Calculated properties

Q: What does HSE06+D3 give for CaClI in C2/m (+3% uniaxial strain along [001], other dimensions held) (remark: without LO-TO splitting)?
A: The top zone-centre optical mode is 232 cm-1.

Q: What does r²SCAN give for Li2MgZnH6 in R3 (at 12 GPa) (remark: without LO-TO splitting)?
A: The top zone-centre optical mode is 1661 cm-1.

Task: estimate the GGA-PBEsol result for Sc3Au2Pt in P4/mmm (remark: without LO-TO splitting).
Answer: top zone-centre optical mode 252 cm-1

Task: estimate the PET-OMAD-S (machine-learned potential) result for BaGa3In in I4mm (remark: without LO-TO splitting).
Answer: top zone-centre optical mode 172 cm-1

Task: estimate the GGA-PBEsol result for alpha-lithium boronitride (remark: without LO-TO splitting).
Answer: top zone-centre optical mode 1694 cm-1

Q: What does r²SCAN give for Ba4CdTe5 in I4/mmm (on the lattice of Ba4SrTe5) (remark: without LO-TO splitting)?
A: The top zone-centre optical mode is 146 cm-1.

Task: estimate the r²SCAN result for KLaSe2 in P-3m1 (remark: without LO-TO splitting).
Answer: top zone-centre optical mode 178 cm-1

Q: What does r2SCAN+rVV10 give for MoO2Cl2 in Cc (remark: without LO-TO splitting)?
A: The top zone-centre optical mode is 978 cm-1.

Task: estimate the rVV10 result for Tl3Ga3SeS2Te3 in P1 (remark: without LO-TO splitting).
Answer: top zone-centre optical mode 319 cm-1

Task: estimate the HSE result for WPd3 in I4/mmm (at 10 GPa) (remark: without LO-TO splitting).
Answer: top zone-centre optical mode 250 cm-1

Task: estimate the r²SCAN result for Y2TeH4 in R-3m (remark: without LO-TO splitting).
Answer: top zone-centre optical mode 1133 cm-1

Q: What does MACE-MPA-0 (machine-learned potential) give for CoNi3S4 in P-43m (remark: without LO-TO splitting)?
A: The top zone-centre optical mode is 333 cm-1.

Q: What does r²SCAN give for scheelite-type ScVO4 in I41/a (+0.75% biaxial strain in the (001) plane) (remark: without LO-TO splitting)?
A: The top zone-centre optical mode is 831 cm-1.
Experiment gives unstrained ScVO4 (I41/a) a highest zone-centre phonon of 826.1 cm⁻¹ (powder, Raman).

Q: What does GGA-PBEsol give for scandium sesquiselenide in Pnma (remark: without LO-TO splitting)?
A: The top zone-centre optical mode is 272 cm-1.

Task: estimate the r²SCAN result for PtCo3Al4 in P4/mmm (remark: without LO-TO splitting).
Answer: top zone-centre optical mode 416 cm-1

Q: What does rVV10 give for CuAu-ordered CuAlSe2 in P-4m2 (remark: without LO-TO splitting)?
A: The top zone-centre optical mode is 353 cm-1.

Q: What does rVV10 give for MgGeZn2O4 in Pmm2 (remark: without LO-TO splitting)?
A: The top zone-centre optical mode is 582 cm-1.

Q: What does GGA-PBEsol give for ordered Mg0.5Zn0.5S in P3m1 (at 8 GPa) (remark: without LO-TO splitting)?
A: The top zone-centre optical mode is 417 cm-1.

Task: estimate the MACE-MPA-0 (machine-learned potential) result for Gd2Rh6BC in Fm-3m (remark: without LO-TO splitting).
Answer: top zone-centre optical mode 527 cm-1

Q: What does MACE-MPA-0 (machine-learned potential) give for ordered NbAs0.5P0.5 in R3m (remark: without LO-TO splitting)?
A: The top zone-centre optical mode is 324 cm-1.

Task: estimate the r²SCAN result for AlBNP in Pmm2 (-3% biaxial strain in the (010) plane) (remark: without LO-TO splitting).
Answer: top zone-centre optical mode 832 cm-1

Q: What does PET-OMat-S (machine-learned potential) give for SrCoZn6 in P4/mmm (remark: without LO-TO splitting)?
A: The top zone-centre optical mode is 214 cm-1.

Task: estimate the PET-OMat-S (machine-learned potential) result for Ta2Ti2CN in Imm2 (remark: without LO-TO splitting).
Answer: top zone-centre optical mode 673 cm-1

Task: estimate the HSE result for Rh4Zn3Al in I4/mmm (remark: without LO-TO splitting).
Answer: top zone-centre optical mode 312 cm-1

Q: What does r²SCAN give for Ru3WO8 in Immm (remark: without LO-TO splitting)?
A: The top zone-centre optical mode is 790 cm-1.

Q: What does HSE give for BaZrPb2O6 in P4mm (remark: without LO-TO splitting)?
A: The top zone-centre optical mode is 701 cm-1.

Task: estimate the GGA-PBEsol result for LaAgMo2O8 in I-4 (+3% biaxial strain in the (001) plane) (remark: without LO-TO splitting).
Answer: top zone-centre optical mode 878 cm-1

Q: What does r²SCAN give for ordered Cd0.5Zn0.5S in R3m (+1.5% shear strain between [0001] and [11-20]) (remark: without LO-TO splitting)?
A: The top zone-centre optical mode is 338 cm-1.

Q: What does GGA-PBEsol give for BeZnSe2 in Pmn2_1 (remark: without LO-TO splitting)?
A: The top zone-centre optical mode is 539 cm-1.

Q: What does GGA-PBEsol give for ordered Rb0.8K0.2H in R-3m (remark: without LO-TO splitting)?
A: The top zone-centre optical mode is 739 cm-1.

Task: estimate the GGA-PBEsol result for AgCuO2 in Pmmm (remark: without LO-TO splitting).
Answer: top zone-centre optical mode 537 cm-1

Task: estimate the HSE result for KNaBa2Br6 in R3 (remark: without LO-TO splitting).
Answer: top zone-centre optical mode 128 cm-1